Calculated properties

HSE predicts that ZnZrNb2O8 (P2/c, No. 13) has a theoretical band gap of 4.92 eV.
rev-vdW-DF2 gives CdTc2O8 (P-3m1) a theoretical band gap of 3.36 eV.
r²SCAN predicts that Hf15Ti16NiAl16 (P-3m1) (no spin) has a theoretical band gap of 0.00 eV.
HSE predicts that Ag2BeSnS4 (I-42m) has a theoretical band gap of 1.47 eV.
r²SCAN predicts that Cu2CdSnTe3Se (Cm, No. 8) has a theoretical band gap of 0.11 eV.
GW (G₀W₀@HSE06) predicts that Hg2CdTe3 (Cc) (start: HSE06) has a theoretical band gap of 0.55 eV.
r²SCANh gives BiGa28Al3O48 (P1, No. 1) a theoretical band gap of 2.89 eV.
HSE predicts that LiTl3O2 (C2/m) has a theoretical band gap of 1.40 eV.
r²SCAN+rVV10 gives Gd3InO6 (Ia-3, No. 206) a theoretical band gap of 2.49 eV.
r²SCAN gives TaAl2 (Pnma, No. 62) a theoretical band gap of 0.00 eV.
r²SCAN gives Ni3RhSi2 (Pmc2_1, No. 26) a theoretical band gap of 0.00 eV.
DD-RSH-CAM gives low kalsilite (KAlSiO4) a theoretical band gap of 9.32 eV.
r²SCAN predicts that PaSc3Ru3 (I4mm) has a theoretical band gap of 0.00 eV.
r²SCANh predicts that Cu3SbSe3 (Pnma) has a theoretical band gap of 1.35 eV. In the lab, Cu3SbSe3 (Pnma) shows an optical gap of 0.95 eV (roughly, from a Tauc plot for an indirect gap, at room temperature, by optical absorption, on a powder).
r²SCANh predicts that BaCuS3 (P21) has a theoretical band gap of 0.00 eV.
HSE gives CaLu2O4 (Pnma, No. 62) a theoretical band gap of 5.34 eV.